First-principles data

According to rev-vdW-DF2, W$_{4}$Ta [#166] has an E$_{form}$ of -0.08 eV atom⁻¹.

According to MACE-MPA-0 (machine-learned potential), CaAl$_{2}$TiO$_{6}$ [#155] has an E$_{form}$ of -3.00 eV atom⁻¹.

At the PBE+D3(BJ) level, ordered Mg$_{0.5}$Zn$_{0.5}$GeO$_{3}$ [#146] (remark: doubtful: it includes the strain energy of another functional's geometry) shows an E$_{form}$ of -1.85 eV atom⁻¹.

According to DFT-PBE, Hf$_{3}$N$_{2}$O$_{3}$ [#63] (uniaxially strained by +0.75% along [001]) has an atomic volume of 14.1 Å^3/atom.

At the DFT (LDA) level, Al$_{3}$B$_{5}$N$_{8}$ [#25] (at 4.5 GPa) shows a calculated energy gap of 2.75 eV.

According to GW (G0W0 from PBE), h-BN has a calculated minimum direct energy gap of 4.990 eV. In experiments on BN (hexagonal (layered), P63/mmc), the smallest direct gap is 6.42 eV (film, 300 K, photocurrent excitation spectroscopy).

According to rev-vdW-DF2, MoReS$_{4}$ [#187] has an atomic volume of 17.6 Å^3/atom.

According to GFN1-xTB (tight binding), SnSiGe2 [P-4m2] (-1% uniaxial strain along [100]) has a strain energy of 0.593 meV/atom and a uniaxial tensile stress (negative in compression) of -0.741 GPa.

According to DFT-PBEsol, monoclinic AlNbO$_{4}$ (uniaxially strained by -1.2% along [100]) has a strain energy of 1.298 meV/atom and a uniaxial tensile stress (negative in compression) of -2.740 GPa.

At the SCAN level, Ti$_{3}$VSi$_{8}$ [#38] (remark: doubtful: it includes the strain energy of another functional's geometry) shows an E$_{form}$ of -0.46 eV atom⁻¹.

According to optB88-vdW, Fe$_{7}$Ni [#65] has a net magnetization of 2.07 μB/atom.

According to HSE06@PBE, Ga$_{3}$Al$_{3}$NAs$_{5}$ [#25] has a calculated energy gap of 1.11 eV.

At the LDA (VWN) level, Sc$_{2}$AlP$_{3}$ [#187] shows an electronic DOS in a window of about ±0.2 eV centered on the Fermi energy of 0.194 states/eV per atom.

According to WC, a sheet of Ge2SSe has a conduction band minimum below the vacuum level of 3.40 eV.

According to DFT-r2SCAN, BVO$_{4}$ [#82] (remark: doubtful) has a directionally averaged hole effective mass (harmonic mean) of 2.205 m₀.

According to DFT-PBE, Pb$_{2}$FeNbO$_{6}$ [#123] (under biaxial strain of +1% in the (100) plane, other dimensions fixed) has an average nearest-neighbour interatomic distance of 2.139 Å, a shortest Pb nearest-neighbour distance of 2.692 Å and a longest Pb–neighbour distance in the first coordination sphere of 3.082 Å.